Computed values

We ran PBEsol on the Ag-Cu-Sn compound Ag$_5$CuSn$_6$ in P$\bar{3}$m1 and found that its mean atomic volume is 21.7 Å³ per atom.
When cubic spinel CuRh$_2$O$_4$ is calculated with AM05, the magnetization M is 0.07 μB per atom.
When ordered Ge$_{0.75}$Si$_{0.25}$ in P$\bar{6}$m2 (uniaxial strain ∥ [0001]: -1.5%) is calculated with PBEsol, the mean atomic volume is 21.9 Å³ per atom.
When cuprite (dicopper oxide) is calculated with HSE06, the computed E$_g$ is 1.96 eV. Measurements on Cu2O (Pn-3m) find a band gap of 2.17 eV (cuprite, single crystal, 1.2 K, optical absorption).
When ordered AlP$_{0.5}$As$_{0.25}$Sb$_{0.25}$ in Pmm2 is calculated with PBE+D3, the hole conductivity effective mass (directional harmonic mean) is 0.365 m₀.
We ran SevenNet-0 (machine-learned potential) on MnVAs$_2$Br$_2$ in Pm (remark: doubtful: it relaxed to a cell whose proportions differ from the given one's by over 8%) and found that its modulus of rigidity (Hill average) is 23.74 GPa and its modulus of elasticity (Hill average) is 58.86 GPa.
We ran LDA on ScInO$_3$ (scandium indium oxide) in R3c (under biaxial strain of +2% in the (0001) plane) and found that its computed E$_g$ (direct) is 2.671 eV.
When AlNO$_4$ in P3$_1$21 is calculated with PET-MAD-S 1.6 (machine-learned potential), the mean atomic volume is 9.9 Å³ per atom.
When a sheet of GeBi2Se2Te2 is calculated with r2SCAN+rVV10 (remark: doubtful), the VBM depth below vacuum is 6.16 eV.
When SrFeCO$_2$ in P4/mmm is calculated with r2SCAN+rVV10, the magnetization M is 0.37 μB per atom.
When CaLaAl8 in Cmmm is calculated with PET-OMat-S (machine-learned potential) (remark: without LO-TO splitting), the highest optical phonon frequency at Γ is 380 1/cm.
We ran PBE0@PBE on ZrO$_2$ (zirconium oxide) in P4$_2$/nmc (under biaxial strain of -0.8% in the (001) plane) and found that its computed E$_g$ (direct) is 6.961 eV. When ZrO2 (tetragonal, P42/nmc) is measured, the smallest direct gap is 5.87 eV (film, nanostructure, 5 nm layers in Al2O3 nanolaminate, Al2O3 absorption subtracted, optical transmission and reflection).
We ran WC on zinc-blende Si$_{0.5}$Ge$_{0.5}$ in F$\bar{4}$3m (under biaxial strain of -1.5% in the (001) plane) and found that its computed E$_g$ (direct) is 1.769 eV.
When ordered GeS$_{0.25}$Se$_{0.25}$Te$_{0.5}$ in Pm is calculated with LDA+SOC, the computed E$_g$ is 0.20 eV.
We ran PBE on cubic perovskite lead zirconium oxide and found that its CBM effective mass is 0.28 m₀.
We ran PW91 on the Zr-Sn-Al compound Zr$_2$Sn$_3$Al$_3$ in P$\bar{4}$m2 and found that its average DOS within approximately ±0.2 eV of the Fermi level is 0.527 states/eV per atom.
When Y$_2$CdSe$_4$ (yttrium cadmium selenide) in P3m1 (under 1.5 GPa) is calculated with revTPSS, the mean atomic volume is 32.7 Å³ per atom.
When Cs2LiBiBr6 in Fm-3m (+0.5% uniaxial strain along [111]) is calculated with PBEsol, the ε$_s$ is 16.6.
We ran PBEsol on ZrGe$_2$N$_4$ in R3m (uniaxial strain ∥ [0001]: -1.5%) and found that its CBM effective mass is 0.17 m₀.
We ran PBEsol on rhombohedral YOF in R-3m and found that its mass density is 5.322 g/cm3, its average distance from each atom to its closest neighbor is 2.304 Å, its unit-cell parameter a is 3.774 Å, its unit-cell edge length c is 18.81 Å and its average distance from the Y site to its 8 nearest neighbors is 2.333 Å. When YOF (R-3m) is measured, the density is 5.23 g/cm³ (rhombohedral, powder, X-ray density, X-ray diffraction) and a = 3.826, c = 18.97 Å (rhombohedral, hexagonal axes).
We ran PBEsol on cubic perovskite NdNiO$_3$ (remark: not the ground state) and found that its average DOS within approximately ±0.4 eV of the Fermi level is 1.375 states/eV per atom and its highest spin magnetic moment among all atomic sites is 2.815 Bohr magnetons. In experiments on NdNiO3 (perovskite, Pnma), the ordered moment is 0.8 μB (for Nd, 0.2 K, small-moment Nd site).
When In$_3$PAsSb in Imm2 is calculated with PET-MAD-S 1.6 (machine-learned potential), the Θ$_D$ (elastic) is 233.2 K.
When Sn2SSe3 in P-3m1 (+3% biaxial strain in the (0001) plane, other dimensions held) is calculated with PBE+D3(BJ) (remark: doubtful), the hole conductivity effective mass (directional harmonic mean) is 0.611 m₀.
We ran PBE on MgPtO$_2$ (magnesium platinum oxide) in R$\bar{3}$m and found that its mean atomic volume is 11.7 Å³ per atom.